Computed values

At the HSE06 level, rhombohedral K2ZnGeCl6 (R3, No. 146) (-1.5% biaxial strain parallel to (10-10)) shows a calculated lowest direct bandgap of 4.874 eV, a total energy per atom referenced to zero strain of 0.483 meV atom⁻¹ and a half-trace of the in-plane stress tensor (compression negative) of -0.151 GPa. According to GW (G0W0@PBEsol), trigonal KPtO6I (P312, No. 149) has a calculated lowest direct bandgap of 4.061 eV. According to mBJ, Ca2BiSbO6 (R-3) (on the lattice of Ba2BiSbO6) has a calculated lowest direct bandgap of 3.394 eV. At the HSE06 level, monoclinic ordered ZnS0.25Se0.75 (Cm, No. 8) (-1.5% (001) biaxial strain, out-of-plane dimension fixed) shows a calculated lowest direct bandgap of 2.671 eV. At the vdW-DF3-opt2 level, tetragonal CsNaLiTaS4 (I-4, No. 82) (at p = 1 GPa) shows a calculated lowest direct bandgap of 2.534 eV. According to r²SCAN-L, Zn2CdHgS3Se (Amm2) (+1.5% biaxial strain in the (100) plane) has a calculated lowest direct bandgap of 0.587 eV. At the DD-PBE0+SOC level, brownmillerite Ba2In2O5 (+2% (001) biaxial strain, out-of-plane dimension fixed) shows a calculated lowest direct bandgap of 2.668 eV. As measured, Ba2In2O5 (Ima2) has an optical gap of 2.94 eV (at an unstated temperature, by diffuse reflectance spectroscopy, on a polycrystal). According to N12-SX, LT-TiPtGe (+3% biaxial strain parallel to (110)) has a calculated lowest direct bandgap of 2.299 eV.